BaMnGe (space group P4/nmm) (-1% (100) biaxial strain) was studied in r2SCAN+rVV10, where its density of states within about 0.2 eV of the Fermi level equals 0.566 states/eV per atom, its spin polarisation near the Fermi level equals 0.26 %, its largest spin moment on one atom equals 4.107 μB, its energy relative to the unstrained cell equals 1.044 meV/atom and its mean in-plane stress, positive in tension equals -0.560 GPa. In the lab, unstrained BaMnGe (P4/nmm) shows an ordered moment of 3.7 μB (powder, for Mn, neutron diffraction).
Within vdW-DF3-opt2, WTiGe2 (space group P-6m2) is found to have a density of states within about 0.2 eV of the Fermi level of 0.538 states/eV per atom and a mean Fermi velocity of 4.142 10⁵ m/s.
SnSTe (space group P-6m2) (in the TiSTe lattice) was studied in rVV10, where its density of states within about 0.2 eV of the Fermi level equals 0.476 states/eV per atom.
Pd2ZnAl (space group P4/mmm) was studied in PBEsol, where its density of states within about 0.2 eV of the Fermi level equals 0.364 states/eV per atom, its mean Fermi velocity equals 8.054 10⁵ m/s, its shear modulus (Hill average) equals 37.07 GPa, its Young's modulus (Hill average) equals 103.6 GPa, its elastic constant C11 equals 181.5 GPa and its elastic constant C12 equals 161.6 GPa.
Within r2SCAN, LaRu2SiAs (space group I4mm) ((001)-plane biaxial strain: +1%, cell clamped out of plane) is found to have a density of states within about 0.2 eV of the Fermi level of 0.418 states/eV per atom, an energy relative to the unstrained cell of 4.222 meV/atom and a mean in-plane stress, positive in tension of 3.650 GPa.
Within r2SCAN+rVV10+SOC, TiAl (space group P21/m) is found to have a density of states within about 0.2 eV of the Fermi level of 0.911 states/eV per atom.
BaCaMo2N2 (space group P-4m2) was studied in LDA, where its density of states within about 0.2 eV of the Fermi level equals 0.360 states/eV per atom.
Ca2Pd2Zn (space group Immm) was studied in HSE06, where its density of states within about 0.2 eV of the Fermi level equals 0.335 states/eV per atom.